BeZnSn2As4 (space group No. 121) was studied in LMBJ, where its calculated minimum direct band gap equals 0.845 eV.
ordered Ge0.25Si0.75 (space group No. 51) (-1% [100] uniaxial strain) was studied in GFN1-xTB (tight binding), where its calculated minimum direct band gap equals 0.436 eV.
LaBi4AgS8 (space group No. 160) (cell parameters taken from LaIn4AgS8) was studied in DFT-PBEsol, where its calculated minimum direct band gap equals 1.406 eV.
Within r2SCAN+rVV10, ordered Sc0.5Ga0.5N (space group No. 166) is found to have a calculated minimum direct band gap of 3.293 eV.
NaLiRaSnSe4 (space group No. 82) was studied in hybrid DFT (HSE06), where its calculated minimum direct band gap equals 2.975 eV.
In the lab, unstrained ScCuO2 (3-layer polytype, R-3m) shows an optical gap of 3.88 eV (powder, UV-vis absorption spectra). delafossite ScCuO2 (space group No. 166) ((11-20) plane strained biaxially by +1.5%, remaining dimensions unchanged) was studied in hybrid DFT (HSE06), where its calculated minimum direct band gap equals 3.710 eV, its elastic strain energy equals 6.957 meV/atom and its mean in-plane normal stress in the tension-positive convention equals 5.613 GPa.
ordered MgS0.5Te0.5 (space group No. 160) (+3% [1-100]/[0001] shear strain) was studied in HLE17, where its calculated minimum direct band gap equals 2.449 eV.
ordered IrSbSe0.75S0.25 (space group No. 146) (cell parameters taken from Ir4Bi4Se3S) was studied in DFT-PBEsol, where its calculated minimum direct band gap equals 1.330 eV.
Experiment gives unstrained ZnS (2H, P63mc) a band gap of 3.91 eV (2 K, gap at Gamma). wurtzite ZnS ((10-10) plane strained biaxially by +2%, remaining dimensions unchanged) was studied in hybrid DFT (HSE06), where its calculated minimum direct band gap equals 3.037 eV.
SnSi3O8 (space group Cmmm) was studied in hybrid DFT (HSE06), where its calculated minimum direct band gap equals 5.515 eV.
Experimentally, SiB6 (Pnnm) has a band gap of 0.5 eV (approximate). Within DFT (LDA), SiB6 (space group No. 221) (remark: doubtful: the gap is so narrow that the bands may be crossed or inverted) is found to have a calculated minimum direct band gap of 0.598 eV.
Within LC-ωPBE, ordered Ba0.5Sr0.5CaOS (space group No. 156) is found to have a calculated minimum direct band gap of 9.308 eV.
Within hybrid DFT (HSE06), ZnSiN2 (space group No. 166) (-0.5% [11-20] uniaxial strain) is found to have a calculated minimum direct band gap of 4.333 eV.
Within LDA+U+SOC, CeHCl2 (space group P63/mmc) (remark: doubtful: the run may have ended in a false, metastable or unconverged electronic or spin state) is found to have a calculated minimum direct band gap of 3.093 eV.
Within hybrid DFT (HSE06), ordered Mg0.4Hg0.2Zn0.4Te (space group No. 160) (+2.25% [0001]/[11-20] shear strain) is found to have a calculated minimum direct band gap of 1.426 eV, an elastic strain energy of 0.721 meV/atom and a shear stress τ of 0.319 GPa.
Within DD-r2SCANH+SOC, HgIn4P4Se (space group R3m) is found to have a calculated minimum direct band gap of 1.020 eV.
Within TPSSh, HfSn2GeO8 (space group No. 35) is found to have a calculated minimum direct band gap of 3.012 eV.
CdMg4S2Se3 (space group R3m) was studied in DSH, where its calculated minimum direct band gap equals 3.976 eV.
Within sX-LDA, Rb2HgSe2 (space group I4/mmm) (on the lattice of K2HgSe2) is found to have a calculated minimum direct band gap of 2.055 eV.
Within hybrid DFT (HSE06), InAl2NP2 (space group No. 119) (-3% [001] uniaxial strain) is found to have a calculated minimum direct band gap of 1.330 eV.
Within DFT-PBEsol, SrPdO3 (space group No. 12) is found to have a calculated minimum direct band gap of 1.625 eV.
Within HSEsol, LiSr2AgO4 (space group No. 123) (+3% uniaxial deformation along [001], cell otherwise fixed) is found to have a calculated minimum direct band gap of 2.519 eV, an elastic strain energy of 6.418 meV/atom and a uniaxial stress σ (positive in tension) of 5.017 GPa.
Sr2Al2O5 (space group No. 12) was studied in hybrid DFT (HSE06), where its calculated minimum direct band gap equals 5.670 eV.
BeLi2Br4 (space group No. 121) was studied in hybrid DFT (HSE06), where its calculated minimum direct band gap equals 6.370 eV.
Within hybrid DFT (HSE06), Sr2CdAsSb (space group No. 36) is found to have a calculated minimum direct band gap of 0.958 eV.
Within DFT (r2SCAN), Cs2NaTaSe4 (space group No. 121) is found to have a calculated minimum direct band gap of 2.430 eV.
Within hybrid DFT (HSE06), MgCdZnO3 (space group No. 8) is found to have a calculated minimum direct band gap of 2.410 eV.
Li6PO5Br (space group No. 216) was studied in DFT (LDA), where its calculated minimum direct band gap equals 5.259 eV.
Within DFT (r2SCAN), ordered In0.2Al0.8Sb (space group No. 82) is found to have a calculated minimum direct band gap of 1.616 eV.
BeB2C2 (space group No. 58) was studied in hybrid DFT (HSE06), where its calculated minimum direct band gap equals 2.635 eV.
Within LMBJ, Ga4BAs5 (space group No. 119) is found to have a calculated minimum direct band gap of 1.121 eV.
ordered Cd0.25Zn0.75Se0.75Te0.25 (space group No. 8) (+1.5% [001] uniaxial strain) was studied in hybrid DFT (HSE06), where its calculated minimum direct band gap equals 1.226 eV, its elastic strain energy equals 1.078 meV/atom and its uniaxial stress σ (positive in tension) equals 0.890 GPa.